Within DFT-r2SCAN, the PdGeO₄ (0 1 0) surface (No. 14) is found to have a surface energy σ of 1.49 J/m².
Ga₂CoO₅ (No. 58) was studied in r²SCAN+U, where its calculated energy gap equals 1.05 eV.
Within r²SCAN+rVV10, V₂O₅ (divanadium pentoxide) (No. 3) (spin-restricted) is found to have a ΔEf of -2.46 eV atom⁻¹. Measurements on V2O5 (Pmmn) find a formation enthalpy of -1551 kJ/mol (powder, 298 K, standard enthalpy quoted from the CRC Handbook).
Within DFT-r2SCAN, Mn₄Tm₃CaC₄ (No. 115) (remark: 4f moments left out) is found to have a maximum on-site magnetic moment of 2.90 μ_B, a saturation magnetization of 0.00 T, a modulus of the electron spin polarization P(EF) of 0.00 % and a magnetic energy difference ΔE = E_other − EFM (lowest-energy other order) of -189 meV per magnetic atom.
FeAgF₅ (No. 15) was studied in r²SCAN+U, where its D_calc equals 4.39 g cm⁻³ and its energy relative to competing phases equals 17 meV/atom.
In₂Co₂Si₃ (No. 156) was studied in DFT-r2SCAN, where its magnetic moment equals 0.00 μB per atom.
ZnGe₂P₂ (No. 22) was studied in r²SCAN+rVV10, where its D_calc equals 4.46 g cm⁻³, its energy relative to competing phases equals 22 meV/atom and its E_coh per atom equals 3.58 eV atom⁻¹.
Within DFT-HSE06, dry ice (carbon dioxide) is found to have a calculated direct band gap of 8.63 eV.
Within r²SCAN+rVV10, Mo₂WO₇ (No. 127) (remark: the magnetic order is undecided) is found to have a magnetic moment of 0.06 μB per atom.
Be₄P₂S (No. 119) was studied in DFT-r2SCAN, where its D_calc equals 2.29 g cm⁻³, its energy relative to competing phases equals 12 meV/atom and its E_coh per atom equals 4.13 eV atom⁻¹.
Within DFT-r2SCAN, Pt₅Sr₃Ba (No. 189) is found to have a D_calc of 10.22 g cm⁻³, an energy relative to competing phases of 217 meV/atom, an E_coh per atom of 4.69 eV atom⁻¹ and a total density of states (TDOS) at EF of 0.37 per eV per atom.
Within DFT-r2SCAN, Ga₂Zr (No. 74) (spin-restricted) is found to have a calculated energy gap of 0.00 eV.
Within r²SCAN+U+rVV10, CoCuO₃ (No. 2) is found to have a calculated energy gap of 1.05 eV.
ZnBa₂O₃ (No. 63) (spin-restricted) was studied in DFT-r2SCAN, where its D_calc equals 5.92 g cm⁻³ and its E_coh per atom equals 4.75 eV atom⁻¹.
CuNiSc₂ (No. 221) was studied in DFT-r2SCAN, where its ΔEf equals -0.37 eV atom⁻¹.
Within r²SCAN+rVV10, Bi₅Sn₃Sc (No. 187) is found to have a ΔEf of 0.02 eV atom⁻¹.